Formula & Case & Theory & Remark & Result & experiment \\
\hline
WMo$_{4}$S$_{4}$Se$_{6}$ & 2D sheet & GGA-PBEsol & doubtful & CBM depth below vacuum 4.0 eV & - \\
thortveitite-type manganese pyrovanadate & - & HSE06 & - & calculated VBM–CBM gap 2.6 eV & band gap = 1.75 eV (beta, monoclinic thortveitite-like, powder, UV-vis diffuse reflectance) \\